We ran HSE on Pd5Ni [P-62m] and found that its formation energy is -0.10 eV per atom. When WPt4 [I4/m] is calculated with SCAN (remark: doubtful: it includes the strain energy of another functional's geometry), the formation energy is -0.32 eV per atom. When CoPdZrSi$_2$ [No. 22] is calculated with OFR2 (remark: doubtful: it includes the strain energy of another functional's geometry), the formation energy is -0.75 eV per atom. When BaSrCa$_2$Zn$_2$N$_4$ [No. 38] is calculated with PET-MAD-S 1.6 (machine-learned potential), the formation energy is -0.72 eV per atom. When ordered ZrSe$_{1.5}$Te$_{0.5}$ [No. 12] is calculated with r2SCAN+D3(BJ), the formation energy is -1.44 eV per atom. We ran MACE-MPA-0 (machine-learned potential) on ordered Mg$_{0.875}$Cd$_{0.125}$ [No. 187] and found that its formation energy is -0.03 eV per atom. When Ga2Al4N3P3 [Cm] is calculated with PBEsol+D3 (remark: doubtful: it includes the strain energy of another functional's geometry), the formation energy is -0.65 eV per atom. When Mo$_2$C [No. 162] is calculated with r²SCAN, the formation energy is -0.15 eV per atom. Experiment gives Mo2C (phase not stated) a formation enthalpy of -11 kcal/mol, or -0.159 eV/atom (298 K, combustion calorimetry). We ran GGA-PBEsol on CS$_2$ [No. 136] (remark: doubtful: it includes the strain energy of another functional's geometry) and found that its formation energy is 0.38 eV per atom. We ran r²SCAN on U$_2$N$_2$Se [No. 164] and found that its formation energy is -1.81 eV per atom. When Y$_3$TiAl$_2$O$_9$ [No. 164] is calculated with MACE-MPA-0 (machine-learned potential), the formation energy is -3.28 eV per atom. We ran PET-OMAD-S (machine-learned potential) on Rb$_2$LiI$_3$Br$_6$ [No. 12] and found that its formation energy is -0.97 eV per atom. We ran GGA-PBEsol on Mn$_3$Co$_4$Pb [No. 123] and found that its formation energy is 0.19 eV per atom. We ran MACE-MPA-0 (machine-learned potential) on NaSb3O4Br2 [Amm2] and found that its formation energy is -1.46 eV per atom. We ran HSE on ordered Ta$_{0.5}$Nb$_{0.5}$B$_2$ [No. 65] (remark: doubtful: it includes the strain energy of another functional's geometry) and found that its formation energy is -0.77 eV per atom. When CoAu$_2$Sn$_4$ [No. 12] is calculated with GGA-PBEsol, the formation energy is -0.18 eV per atom. When NaCuIn$_2$Se$_4$ [No. 40] is calculated with PBEsol+D3(BJ), the formation energy is -0.44 eV per atom. We ran r²SCAN on MoIrCo$_3$Ni$_3$ [No. 115] (remark: doubtful) and found that its formation energy is 0.09 eV per atom. When C$_{12}$H$_4$I$_4$Se$_2$S$_4$ [No. 2] is calculated with MS1 (remark: doubtful: it includes the strain energy of another functional's geometry), the formation energy is 0.29 eV per atom. When MgAl$_2$SnO$_6$ [No. 164] is calculated with RPA@r2SCAN, the formation energy is -2.71 eV per atom. When Sn3CuO4 [Amm2] is calculated with r2SCAN+rVV10, the formation energy is -1.18 eV per atom. When ZrV2CrC4 [R3m] is calculated with GGA-PBEsol, the formation energy is -0.39 eV per atom. When CsRbNiCl5 [Imm2] is calculated with GGA-PBEsol, the formation energy is -1.34 eV per atom. When full-Heusler Co$_2$FeAl is calculated with TM, the formation energy is -0.39 eV per atom. In the lab, Co2FeAl (alloy, Pm-3m) shows a formation enthalpy of -90 kJ/mol (298 K, high-temperature direct synthesis calorimetry).